hybrid DFT (HSE06) predicts that the (010) facet of orthorhombic SrAg$_{2}$GaSn (space group No. 44) (6.7 Å film) (remark: doubtful) has a N(E) within ~0.2 eV of E$_{F}$ of 0.312 states/eV per atom.

DFT (LDA) gives a substitutional Sc impurity (12-fold site) in delta-Cr (1 in 32) a N(E) within ~0.4 eV of E$_{F}$ of 0.952 states/eV per atom.

vdW-DF-C09 gives the (11-20) facet of hexagonal MnFe$_{2}$Co (space group No. 187) (7.3 Å film) (remark: doubtful) a total magnetic moment per atom of 0.98 μB per atom.

DFT (r2SCAN) predicts that Mg2Cd2S3Te (space group R3m) has a lattice parameter along the a axis of 4.214 Å and a lattice constant c of 41.44 Å.

MACE-MPA-0 (machine-learned potential) gives orthorhombic SrCaCo$_{4}$B$_{4}$ (space group No. 22) a G$_{Hill}$ of 56.30 GPa, a Young's modulus (Voigt–Reuss–Hill average) of 148.2 GPa, a frequency of the highest optical mode at Γ in the computed cell of 630.0 1/cm, a Poisson's ratio (Hill) of 0.316, a speed of sound (longitudinal, polycrystalline) of 6.289 km s⁻¹ and a polycrystalline transverse sound velocity of 3.264 km s⁻¹.

v2-sregTM predicts that Sn substituting for Al (6-fold site) in La3NiAl5 (space group P-62m) (6.67% Sn) has a N(E) within ~0.4 eV of E$_{F}$ of 0.639 states/eV per atom.

DFT (r2SCAN) predicts that a film with its surfaces parallel to the (111) planes of CmPd$_{3}$ (about 7 Å thick, with Hf for the outermost Cm) has a N(E) within ~0.2 eV of E$_{F}$ of 0.448 states/eV per atom, a spin polarisation in the vicinity of the Fermi level of 1.51 % and a maximum site-projected spin moment of 6.507 μ_B.

hybrid DFT (HSE06) predicts that an Ir-for-Sc substitution in hexagonal delafossite ScCuO$_{2}$ (1 in 8) has a lattice parameter along the a axis of 3.210 Å, a lattice constant c of 11.44 Å, a mean distance between the dopant and its 6 nearest neighbours of 2.100 Å and a change in cell volume per atom of -0.939 %.

SevenNet-l3i5 (machine-learned potential) predicts that a neutral Te-on-Se antisite in Zn5Se2Te3 (space group Imm2) (30-atom cell, from the pure elements) has a formation energy of 0.46 eV.

PET-MAD-S 1.6 (machine-learned potential) gives the (100) facet of tetragonal SrPtCuAs$_{2}$ (space group No. 129) (4.3 Å film) a specific surface energy of 0.70 J m⁻².

mBEEF predicts that a neutral Zr-site vacancy in tetragonal Ra$_{2}$ZrO$_{4}$ (space group No. 139) (35-atom cell, from the pure elements) (remark: doubtful: it includes the strain energy of another functional's geometry) has a formation energy of 15.50 eV.

DFT (r2SCAN) gives a Pt-for-Ir substitution (4-fold site) in orthorhombic BaIr$_{2}$Sn$_{2}$ (space group No. 67) (1 in 12) an energy of substitution of -0.63 eV.

hybrid DFT (HSE06) gives a neutral Sr vacancy in SrInB2O6 (space group R-3) (40-atom cell, from the pure elements) (remark: doubtful: it includes the strain energy of another functional's geometry) a formation energy of 12.28 eV.

DFT (r2SCAN) gives trigonal NiCo$_{2}$Pt (space group No. 156) a N(E) within ~0.4 eV of E$_{F}$ of 0.825 states/eV per atom, a spin polarisation in the vicinity of the Fermi level of -68.71 % and a maximum site-projected spin moment of 1.947 μ_B.

PET-OMat-S (machine-learned potential) gives Ag2CeK2S4 (space group C2/m, monoclinic) a G$_{Hill}$ of 16.86 GPa, a Young's modulus (Voigt–Reuss–Hill average) of 43.43 GPa, a frequency of the highest optical mode at Γ in the computed cell of 263.3 1/cm, a Poisson's ratio (Hill) of 0.288, a speed of sound (longitudinal, polycrystalline) of 3.699 km s⁻¹ and a polycrystalline transverse sound velocity of 2.020 km s⁻¹.

DFT (r2SCAN) predicts that a Cd-for-Ga substitution in tetragonal Pt$_{5}$GaP (space group No. 123) (1 in 4) has a lattice parameter along the a axis of 3.915 Å, a lattice constant c of 6.955 Å, a mean distance between the dopant and its 12 nearest neighbours of 2.843 Å and a change in cell volume per atom of 1.040 %.

DFT (LDA) gives the (110) facet of triclinic LiC$_{2}$HO$_{2}$ (space group No. 2) (8.9 Å film) an ionization energy of 6.78 eV.

HSE12 gives the (110) surface of CaBiO2I (space group Cmcm) (15.7 Å film) a conduction band minimum below the vacuum level of 1.90 eV.

WC gives cubic Y$_{2}$ZnIn (space group No. 225) (remark: doubtful: it includes the strain energy of another functional's geometry) a ΔE$_{f}$ of -0.46 eV/atom.

DFT (r2SCAN) gives a neutral O vacancy in K3ReC4N4O2 (space group P-1) (28-atom cell) (remark: doubtful: the result may have an error that comes from the set-up or the analysis) a maximum site-projected spin moment of 0.451 μ_B.

HSE12s gives a neutral Al-site vacancy (next to 8 Al and 4 Ga) in monoclinic Ga$_{5}$Al$_{7}$ (space group No. 12) (36-atom cell) a N(E) within ~0.4 eV of E$_{F}$ of 0.334 states/eV per atom.

SG4 predicts that a neutral Te-on-Nb antisite in ZrNbTe4 (space group C2/m) (36-atom cell) has a N(E) within ~0.4 eV of E$_{F}$ of 0.515 states/eV per atom.

DFT (r2SCAN) gives tetragonal CaCd$_{2}$SbBr$_{3}$ (space group No. 123) a N(E) within ~0.4 eV of E$_{F}$ of 0.230 states/eV per atom.

PET-MAD-S 1.6 (machine-learned potential) predicts that Rh2Sn (space group Pnma) has a volume of 15.7 A^3/atom. As measured, Rh2Sn (Pnma) has a volume of 15.94 Å³/atom (diffraction).